Simulation summary

NaBaCoH6 (F-43m), [110], [001] shear strain component = +2.25%
functional: PET-OMat-S (machine-learned potential)
E_strained − E_unstrained: 0.168 meV/atom
shear stress component: 0.218 GPa

C14H8Se2 (P21/c), at a pressure of 6 GPa
functional: DD-r2SCANH
calculated band gap: 3.5 eV

MnFe3 (R-3m), [0001] axis strained uniaxially by +1.2%
functional: MEAM (force field)
atomic volume: 12 Å³ per atom

ZrTiTe4 (P2/m), -1.2% biaxial strain in the (100) plane
functional: rev-vdW-DF2
remark: doubtful: the average over energy may be far from the value at the Fermi level itself, and can even change the other way
average DOS within approximately ±0.2 eV of the Fermi level: 0.372 states/eV per atom

beta-silver gallium oxide, [001], [010] shear strain component = +5.4%
functional: r2SCAN
absorption edge at α = 10 μm⁻¹: 3.236 eV
power reflection coefficient at 589 nm: 13.23 %
real part of the complex refractive index at 589 nm: 2.104
imaginary part of the refractive index at 589 nm: 0.251
real part of the complex refractive index at 193 nm: 1.948
imaginary part of the refractive index at 193 nm: 0.704

D019 Fe3Ge (P63/mmc), -1.2% uniaxial strain along [0001]
functional: r2SCAN
average DOS within approximately ±0.2 eV of the Fermi level: 0.522 states/eV per atom
spin polarisation near the Fermi level: -24.50 %
largest atomic spin magnetic moment: 2.623 Bohr magnetons
E_strained − E_unstrained: 1.571 meV/atom
longitudinal stress in uniaxial tension (+) or compression (−): -3.378 GPa
experiment: unstrained Fe3Ge (hexagonal kagome, Mn3Sn type, P63/mmc): ordered moment 2 μB (for Fe)

W4SO7 (R3)
functional: PET-OMat-S (machine-learned potential)
elastic stiffness coefficient c44: 106.1 GPa
VRH Poisson's ratio: 0.303
longitudinal sound speed in the polycrystalline material: 5.731 km/s
transverse sound velocity v_t of the polycrystalline aggregate: 3.045 km/s
Debye temperature derived from elastic moduli: 440.3 K

Ti3Pt3Ge2Si (Imm2)
functional: SevenNet-l3i5 (machine-learned potential)
lowest q = 0 optical phonon frequency ν_opt (minus sign if imaginary): 76.18 1/cm

MnCo5Tl6 (Cmmm), +2% biaxial strain in the (001) plane
functional: PBEsol
atomic volume: 16 Å³ per atom

VCr (Imma)
functional: HSE03
calculated band gap: 0.0 eV

KScHfTiO6 (F-43m)
functional: HSE06
calculated E_g (direct): 2.403 eV
hole effective mass (harmonic mean over directions): 1.014 m0

USi3 (Pm-3m), +1.5% biaxial strain in the (001) plane
functional: r2SCAN
lowest q = 0 optical phonon frequency ν_opt (minus sign if imaginary): 163.2 1/cm

Pb5Ge2Sn3 (Imm2), +2% biaxial strain in the (010) plane, other dimensions held
functional: r2SCAN
average distance from each atom to its closest neighbor: 2.855 Å
distance from tin to the closest atom in its first coordination shell: 2.765 Å
maximum distance from Sn to its first-shell neighbors: 2.952 Å

C14H10N4 (P-1)
functional: revPBE0
calculated E_g (direct): 4.323 eV

MnAg2 (Pnma)
functional: PBEsol
average DOS within approximately ±0.4 eV of the Fermi level: 0.636 states/eV per atom
largest atomic spin magnetic moment: 3.762 Bohr magnetons

Ga2AlAsN2 (C2221)
functional: SCAN
calculated band gap: 1.2 eV